Computed values

Nb2TiVS8 (No. 8) | AM05 | calculated band gap: 0.00 eV
wurtzite gallium antimonide | PBE (remark: doubtful) | elastic constant C44: 22.55 GPa | Poisson's ratio (Hill average): 0.254 | Vickers hardness (empirical estimate): 4.086 GPa | longitudinal speed of sound in a polycrystal: 3.933 km/s | transverse speed of sound in a polycrystal: 2.257 km/s | elastic Debye temperature: 240.4 K [experiment: GaSb (F-43m): Knoop hardness = 4.41 GPa, longitudinal speed of sound = 4.26 km/s (298 K), transverse speed of sound = 2.52 km/s, Debye temperature = 266 K; GaSb (sphalerite, F-43m): Poisson's ratio = 0.3]